First-principles data

According to PBE+D3, SnS2 in Fd-3m has a volume of 24 Å³ per atom.

According to MACE-MPA-0 (machine-learned potential), LaGd3O6 in Pm has a lowest optical phonon at the zone centre (negative if imaginary) of 73.10 cm⁻¹.

According to PBEsol, full-Heusler FeCo2Si has an energy of formation of -0.4 eV per atom. In experiments on FeCo2Si (Fm-3m), the formation enthalpy is -154 kJ/mol (powder, 298 K, high-temperature direct synthesis calorimetry).

At the PBE level, W in Im-3m (+2% biaxial strain in the (001) plane, other dimensions held) shows a density of states within about 0.2 eV of the Fermi level of 0.447 states/eV per atom, a mean Fermi velocity of 7.718 10⁵ m/s and a mean in-plane stress, positive in tension of 12.89 GPa.

At the MACE-MPA-0 (machine-learned potential) level, ZrSi3C2Ge2 in P3m1 (remark: doubtful: it relaxed to a cell whose proportions differ from the given one's by over 8%) shows an energy of formation of 0.1 eV per atom.

At the r²SCAN level, RuCoNi in C2/m (+1.5% uniaxial strain along [010]) shows a lattice constant a of 9.244 Å, a lattice constant b of 2.670 Å, a lattice constant c of 5.994 Å, a density of 10.21 g/cm³, a mean distance to the nearest neighbour of 2.467 Å and a shortest distance from Ru to its first shell of neighbours of 2.549 Å.

According to MACE-MPA-0 (machine-learned potential), Au3Cu3Sn5Sb in P3m1 has a shear modulus (Hill average) of 17.32 GPa, a Young's modulus (Hill average) of 47.94 GPa, an elastic constant C11 of 88.42 GPa, an elastic constant C12 of 65.46 GPa, an elastic constant C13 of 51.51 GPa and an elastic constant C33 of 106.3 GPa.

According to PBEsol, Li2HfMoO6 in R3 (-1.6% biaxial strain in the (0001) plane) has a volume of 11 Å³ per atom.

According to PBE, Li4MnCo3O8 in R-3m has a lattice constant a of 5.721 Å, a lattice constant c of 14.10 Å, a density of 4.829 g/cm³, a mean distance to the nearest neighbour of 1.986 Å, a shortest distance from Co to its first shell of neighbours of 1.945 Å and a longest distance from Co to its first shell of neighbours of 1.951 Å.

At the PBE0@PBE level, Ba2Zr6BCl17 in I4/m (at 0.5 GPa) shows a calculated smallest direct gap of 2.452 eV.

At the PBE level, Hf2TiWSi4 in Pmmm (at 12 GPa) shows a volume of 15 Å³ per atom.

According to PBEsol, GaAs in P63mc (on the lattice of GaP) (remark: doubtful) has a mean electronic relative permittivity of 11.48. In the lab, unstrained GaAs (F-43m) shows an electronic permittivity of 10.9 (used at 9-11 um).